We ran DFT-HSE06 on TaGdO$_{4}$ [P2/c, #13] (remark: the magnetic order is undecided) and found that its total magnetic moment per atom is 0.00 μB per atom. When TaGdO4 (C2/c) is measured, the saturation moment per atom is 1.147 μB (powder, saturating magnetisation at 2 K and 9 T).
We ran r2SCAN+rVV10 on BiPbK [Imm2, #44] and found that its ΔH$_{f}$ is -0.36 eV/atom.
We ran DFT-r2SCAN on the IrV$_{2}$B$_{2}$ (221) surface [Pnnm, #58] and found that its surface energy σ is 2.82 J/m².
We ran DFT-HSE06 on GaAl2Te3 [C2/m] and found that its calculated direct band gap is 2.08 eV.
When FeBa$_{3}$SbO$_{7}$ [Cmcm, #63] is calculated with r2SCAN+U, the compression modulus is 119 GPa.
When Ga$_{3}$CuY [I-4m2, #119] is calculated with DFT-r2SCAN, the ΔH$_{f}$ is -0.53 eV/atom.
When a Ni dopant on a Cu site (Ni$_{Cu}$) in wurtzite-stannite HgCu$_{2}$SiS$_{4}$ is calculated with the study of a defect (r2SCAN, against HSE06's band edges), the defect formation enthalpy at mid-gap E$_{F}$ under the growth conditions most favourable to the defect is 0.65 eV.
When the (100) surface of K4SrU3O12 [Im-3m] is calculated with DFT-r2SCAN, the surface energy σ is 0.71 J/m².
We ran DFT-HSE06 on V$_{2}$Ca$_{3}$O$_{8}$ [R-3m, #166] and found that its calculated energy gap is 5.10 eV. Experimentally, V2Ca3O8 (R3c) has an optical gap of 3.5 eV (fundamental absorption boundary, optical absorption).
We ran DFT-r2SCAN on Sc$_{5}$CO$_{5}$ [C2/m, #12] and found that its compression modulus is 171 GPa.
We ran DFT-r2SCAN on Co$_{2}$La$_{2}$Te [P6$_{3}$/mmc, #194] and found that its lowest antisite pair formation energy is 2.47 eV.
We ran DFT-r2SCAN on Nd₅NiS₄ [C2/m, monoclinic] and found that its modulus of elasticity in shear is 41 GPa and its Young's modulus (Y) is 105 GPa.
When orthorhombic NbCaO$_{3}$ is calculated with DFT-r2SCAN (remark: −3.08 eV and −3.33 eV on other faces), the F adsorption energy (r2SCAN) is -3.474 eV.
When GaNa$_{3}$S$_{3}$ [P2$_{1}$/c, #14] is calculated with DFT-r2SCAN, the ρ is 2.49 g cm⁻³, the energy relative to the most stable decomposition products is -2 meV per atom and the cohesion energy is 3.36 eV/atom.
We ran r2SCAN+U on WV$_{7}$Sr$_{16}$O$_{32}$ [P4/mmm, #123] and found that its ΔH$_{f}$ is -3.00 eV/atom.
When a neutral vacant Ga site (Va$_{Ga}$) in Ga$_{2}$Pt$_{4}$Ca [P4$_{2}$/mnm, #136] is calculated with DFT-r2SCAN, the net moment change per monovacancy (ΔM$_{vac}$) is 0.00 μB.
We ran DFT-HSE06 on Na2BaGeO4 [I-42m] and found that its V/N is 14.8 Å³ per atom.
We ran r2SCAN+rVV10 on wurtzite AlAs and found that its ΔH$_{f}$ is -0.60 eV/atom. Experiment gives AlAs (F-43m) a formation enthalpy of -120 kJ/mol (298 K, thermochemical tables).
When Ge$_{5}$SeS$_{4}$ [C2/m, #12] is calculated with DFT-HSE06, the calculated energy gap is 0.07 eV.
When TiPbO$_{4}$ [I4$_{1}$md, #109] is calculated with derived from HSE06, and from the study of self-trapping (r2SCAN, with the carrier's self-interaction removed), with any spin-orbit correction, the calculated band gap (including any spin-orbit correction) minus the self-trapped electron level depth is 1.84 eV.
When the BeSrPF (102) surface [P4/nmm, #129] is calculated with the study of adsorption in HSE06 (starting from r2SCAN's structures), the HSE06 ΔE$_{ads}$(H) is 1.18 eV.
We ran r2SCAN+rVV10 on scheelite ZrGeO$_{4}$ and found that its particle elongation (Gibbs–Wulff construction) is 1, its flatness of the Wulff polyhedron is 1.286, its Wulff area fraction of the main facet family is 31 %, its average surface energy of the equilibrium crystal shape is 1.67 J/m², its formation energy E$_{f}$ of 5 nm NPs is -2.738 eV/atom and its degree of sphericity of the equilibrium crystal habit is 0.95.
When Al$_{3}$SiCN$_{3}$ [P3m1, #156] is calculated with DFT-HSE06, the calculated energy gap is 4.78 eV.
We ran DFT-r2SCAN on SnNi$_{4}$Sc [F-43m, #216] and found that its total magnetic moment per atom is 0.00 μB per atom.
When PbBe$_{16}$Ge$_{8}$Si$_{7}$P$_{32}$ [I-4, #82] is calculated with r2SCANh, the ΔH$_{f}$ is -0.38 eV/atom.
We ran the study of adsorption in HSE06+D4 (starting from r2SCAN's structures) on the Os$_{2}$Zr$_{4}$N (110) surface [Fd-3m, #227] (remark: on one of two sides that nearly tie) and found that its energy of adsorption of CO from the D4-corrected HSE06 hybrid functional is -2.93 eV.
We ran DFT-r2SCAN on the InRhLa (11-21) surface [P-62m, #189] and found that its surface energy σ is 0.96 J/m².
When Ti$_{4}$MgN$_{5}$ [C2/m, #12] is calculated with r2SCAN+rVV10, the compression modulus is 271 GPa.
We ran r2SCAN+U on Ba2ScMoO6 [I4/mmm] and found that its calculated energy gap is 0.71 eV.
We ran r2SCAN+rVV10 on K$_{3}$BS$_{3}$ [P2$_{1}$/c, #14] and found that its ρ is 2.10 g cm⁻³, its energy relative to the most stable decomposition products is -112 meV per atom and its cohesion energy is 3.85 eV/atom.
We ran r2SCAN+rVV10 on Zr$_{2}$ScSi$_{2}$ [P4/mbm, #127] and found that its compression modulus is 128 GPa.
We ran DFT-r2SCAN on the (111) surface of V2MnCo3Ga2 [Pn-3m] and found that its surface energy σ is 2.68 J/m².